Calculated properties

Task: estimate the PBEsol result for ScY(11-20) in P-6m2 (6.9 Å film).
Answer: calculated electronic band gap 0.0 eV

Task: estimate the optB88-vdW result for SnWTe2Se2 in P-1.
Answer: calculated electronic band gap 0.0 eV

Q: What does HSE06@PBE give for a freestanding sheet of In6Se3Te2S?
A: The calculated electronic band gap is 2.3 eV.

Task: estimate the r2SCAN result for a film, in (101) orientation, of CuO (about 8 Å thick, with S for the outermost O).
Answer: calculated electronic band gap 0.0 eV

Task: estimate the PBE+D3(BJ) result for a freestanding sheet of MoTaS4 in C2/m (2 layers).
Answer: calculated electronic band gap 0.0 eV

Q: What does HSE06@PBE give for ordered Al0.25Ga0.75P in P-43m?
A: The calculated electronic band gap is 2.3 eV.

Task: estimate the PBE+D3 result for Zn5SeTe4 in Imm2.
Answer: calculated electronic band gap 1.4 eV

Task: estimate the PBE result for SnPtS4 in C2/m.
Answer: calculated electronic band gap 1.0 eV

Task: estimate the HSE06 result for a freestanding sheet of BN in P-6m2 (3 layers).
Answer: calculated electronic band gap 5.7 eV
In experiments on BN (P-6m2), the optical gap is 5.83 eV (film, 1 layer, UV-vis absorption).

Task: estimate the HSE03 result for CdI2-type SnSe2.
Answer: calculated electronic band gap 0.8 eV
Experiment gives it a band gap of 1.02 eV.

Task: estimate the WC result for a (001) film of CaSi (about 8 Å thick, with Ba for the outermost Ca).
Answer: calculated electronic band gap 0.0 eV

Task: estimate the LAK result for a freestanding sheet of Ga3In3S3TeSe2.
Answer: calculated electronic band gap 2.8 eV

Task: estimate the GLLB-SC result for Hf2ZrS6 in R-3.
Answer: calculated electronic band gap 1.7 eV

Q: What does PBE give for HfTiS4 in C2/c?
A: The calculated electronic band gap is 0.4 eV.

Task: estimate the PBEsol+D3(BJ) result for a freestanding sheet of Ga2AsI in Cm (2 layers).
Answer: calculated electronic band gap 0.0 eV

Task: estimate the r²SCAN+D3(BJ) result for PtZrHf2S8 in P-1.
Answer: calculated electronic band gap 0.9 eV

Task: estimate the LDA result for the (0001) surface of C40 VSi2 in P6422 (4.2 Å film).
Answer: calculated electronic band gap 0.0 eV
When bulk VSi2 (P6222) is measured, the band gap is 0 eV (a metal, no gap).

Task: estimate the PBEsol result for SnZrSr2O6 in P4/mbm.
Answer: calculated electronic band gap 2.6 eV

Task: estimate the PBEsol result for VNbTiN3 in C2.
Answer: calculated electronic band gap 0.0 eV

Task: estimate the PBEsol result for orthorhombic PdSi(100) (5.6 Å film).
Answer: calculated electronic band gap 0.0 eV
In the lab, bulk PdSi (B31, Pnma) shows a band gap of 0 eV (a metal, no gap).

Q: What does r2SCAN give for BaPI(010) in Cc (12.7 Å film) (remark: doubtful: the cells may differ in a second way, such as a distortion that only some of them made, so their differences needn't come from the stated change)?
A: The calculated electronic band gap is 0.1 eV.

Task: estimate the PBE+D3(BJ)-ATM result for rock-salt KCl in Fm-3m.
Answer: calculated electronic band gap 5.2 eV
When KCl (Fm-3m) is measured, the band gap is 8.5 eV (NaCl type).

Q: What does PBE give for a film, in (10-10) orientation, of Ag (about 7 Å thick, with Au for the outermost Ag)?
A: The calculated electronic band gap is 0.0 eV.

Q: What does HSE06@PBE give for the (001) surface of monoclinic HfO2 in P21/c (7.8 Å film)?
A: The calculated electronic band gap is 6.1 eV.
In experiments on bulk HfO2 (P21/c), the band gap is 5.9 eV.

Task: estimate the PBE+D3(BJ) result for a freestanding sheet of α-PtO2 in P63mc (5 layers).
Answer: calculated electronic band gap 1.3 eV
When PtO2 (P-3m1) is measured, the band gap is 1.8 eV (nanostructure, quoted from Jin et al.).

Task: estimate the LDA (VWN) result for zinc-blende GaP in F-43m.
Answer: calculated electronic band gap 1.4 eV
As measured, GaP (F-43m) has a band gap of 2.26 eV (300 K).

Task: estimate the PBE result for a film, in (11-20) orientation, of NiCoSi4 (about 9 Å thick ({110} on the underlying cubic axes), with Ir for the outermost Co).
Answer: calculated electronic band gap 0.0 eV

Task: estimate the HSE06@PBE result for GeSi2 in Imma.
Answer: calculated electronic band gap 1.0 eV

Q: What does HSE06@PBE give for rock-salt NaF(001) in Fm-3m (4.5 Å film)?
A: The calculated electronic band gap is 7.7 eV.
Measurements on bulk NaF (Fm-3m) find a band gap of 11.5 eV (approximate).

Task: estimate the PBEsol result for rhombohedral GeTe.
Answer: calculated electronic band gap 0.5 eV
As measured, it has an optical gap of 0.8 eV (crystalline, approximate absorption edge, probably Burstein-shifted above the true gap).

Q: What does HSE03 give for a freestanding sheet of ZrSnS4?
A: The calculated electronic band gap is 0.9 eV.

Task: estimate the PBEsol+D3(BJ) result for the (10-10) surface of wurtzite AlN in P63mc (8.1 Å film).
Answer: calculated electronic band gap 2.5 eV
Measurements on bulk AlN (wurtzite, P63mc) find a band gap of 6.2 eV (298 K).